Simulation summary

Compound  Space group  System  Method  Remark  Result  lab value
TiNiCuZn intermetallic  P4mm, #99  (110) slab, d_slab = 8.6 Å  GGA-PBE  -  density of states within about 0.2 eV of the Fermi level 0.765 states/eV per atom  -
Mo3SSe4Te  Cm, #8  -  PBE+D3(BJ)  -  hole mass (harmonic mean over directions) 0.954 m_e  -
ordered Hf0.75Ti0.25O2  Fmm2, #42  neutral O vacancy (4-fold site), 24-atom simulation cell  GGA-PBE  -  largest shift of a host atom 0.196 Å  -
ordered Ba0.5Sr0.5ZrO3  Fm-3m, #225  -  MACE-MPA-0 (machine-learned potential)  -  Poisson's ratio (Hill average) 0.262; longitudinal speed of sound in a polycrystal 6.968 km/s; transverse speed of sound in a polycrystal 3.958 km/s; elastic Debye temperature 530.0 K  -
MgO3Si (100)  C2/m, #12  d_slab = 15.5 Å  GGA-PBEsol  -  calculated band gap 3.3 eV  bulk MgO3Si (enstatite, Pbca): band gap = 8.8 eV (300 K, normal-incidence specular reflectance)
AsB  P-6m2, #187  2D sheet, layer count 2  HSE06@PBE  -  calculated smallest direct gap 1.135 eV  bulk AsB (F-43m): smallest direct gap = 4.12 eV (298 K, ellipsometry)
Al2NP (11-20)  R3m, #160  d_slab = 8.7 Å  HSE06 hybrid DFT  -  electron affinity 4.0 eV  -
ordered In0.8Ga0.2P0.6Sb0.4 (11-20)  R3m, #160  d_slab = 6.4 Å  GGA-PBE  -  ionization energy 4.8 eV  -
barium niobium oxide (Ba4Nb2O9)  P6_3/m, #176  K substitutional on Ba (site 3 of 3), substituted fraction x = 1/8  MACE-MPA-0 (machine-learned potential)  -  substitution energy 2.6 eV  -
CoCu intermetallic  C2/m, #12  (100) slab, d_slab = 12.1 Å  r2SCAN meta-GGA  -  magnetic moment 0.9 μB per atom  -
rock-salt CV (001)  Fm-3m, #225  d_slab = 22.6 Å  GGA-PBEsol  -  density of states within about 0.2 eV of the Fermi level 0.546 states/eV per atom  -
LiMgPdSn-type CoFeRuSi (110)  -  d_slab = 8.0 Å  MACE-MPA-0 (machine-learned potential)  -  surface energy 2.1 J/m²  -
Zn2Sc3GaO8  R-3m  -  r2SCAN+D3(BJ)  -  calculated band gap 3.7 eV  -
AsO6PbSb  P312, #149  -  r2SCAN+rVV10  -  hole mass (harmonic mean over directions) 0.635 m_e; energy of mixing from PbSb2O6 and PbAs2O6 in the P-31m structure 15.09 meV/atom  -
inverse Heusler Mn2CoAl  F-43m  (110) surface, 6.0 Å film  GGA-PBEsol  doubtful  mean distance to the nearest neighbour 2.382 Å; distance between the film's outermost nuclei 4.453 Å; shortest distance between two atoms 2.274 Å  -
titanium silicide (TiSi)  -  (001) surface slab, roughly 10 Å in thickness, outermost Si sites occupied by Al  DFT-LDA  -  density of states within about 0.2 eV of the Fermi level 0.925 states/eV per atom; spin polarisation near the Fermi level -3.86 %; largest spin moment on one atom 0.249 μB  -
zinc cadmium mercury telluride (Zn2CdHg3Te6)  Cm, #8  (010) slab, d_slab = 6.7 Å  r2SCAN meta-GGA  -  mean distance to the nearest neighbour 2.676 Å; distance between the film's outermost nuclei 4.970 Å; shortest distance between two atoms 2.580 Å  -
delta-TiH2  Fm-3m  (111) surface, 7.7 Å film  optB88-vdW  -  work function 4.4 eV  -
ordered Ga0.6Al0.4Sb (100)  I-4m2, #119  d_slab = 6.6 Å  GGA-PBE  -  electron affinity 4.6 eV  -
FeCo3  P4/mmm  Ru substituting for Co (next to 12 Co), 1 in 24  GGA-PBEsol  -  density of states within about 0.4 eV of the Fermi level 1.275 states/eV per atom; spin polarisation near the Fermi level -27.91 %; net spin moment of the cell 54.59 μB; largest spin moment on one atom 2.477 μB  -
ordered NbS0.5Se1.5  P3m1, #156  neutral Nb vacancy (next to 6 Se), vs. pure elements, 24 atoms/cell  GGA-PBE  doubtful: it includes the strain energy of another functional's geometry  formation energy 4.1 eV  -
cubic N4Si3  -  -  revPBE  -  calculated band gap 3.3 eV  band gap = 4.85 eV (powder, soft X-ray emission and absorption)
KO  P-62m  Cl substituting for O (site 1 of 2), 1 in 18  TPSS  doubtful: it includes the strain energy of another functional's geometry  substitution energy -0.6 eV  -
GeNi4O8Ti  F-43m, #216  -  GGA-PBEsol  not the ground state  largest spin moment on one atom 1.512 μB  -
ordered Ca3Sn0.5Ge0.5O  P4/mmm, #123  -  SevenNet-0 (machine-learned potential)  -  formation energy -1.6 eV per atom  -
Ti2CuAl intermetallic  Pmmm, #47  neutral Al antisite on the Cu site, 32-atom simulation cell  WC  -  density of states within about 0.4 eV of the Fermi level 0.899 states/eV per atom  -
Ti2PBr  P-6m2  -  GGA-PBE  -  lowest optical phonon at the zone centre (negative if imaginary) 133.6 cm⁻¹  -
lithium silver chloride (LiAgCl2)  R3m, #160  (11-20) slab, d_slab = 4.0 Å  GGA-PBEsol  -  electron affinity 3.0 eV  -
4H-SnS2  P63mc  -  r2SCAN+rVV10  -  calculated smallest direct gap 1.725 eV  SnS2 (CdI2 type (C6), P-3m1): smallest direct gap = 2.88 eV (direct transition, optical absorption)
Y3Lu2AlO9  P31m  -  r2SCAN meta-GGA  -  formation energy -3.7 eV per atom  -
GePdPtSi  Pmn2_1, #31  -  GGA-PBEsol  -  density of states within about 0.4 eV of the Fermi level 0.271 states/eV per atom; energy of mixing from Pd2GeSi and Pt2GeSi in the Pmn21 structure -18.87 meV/atom  -
LiBiO3  R-3c  (11-20) surface, 10.8 Å film  DFT-LDA  -  ionization energy 7.5 eV  -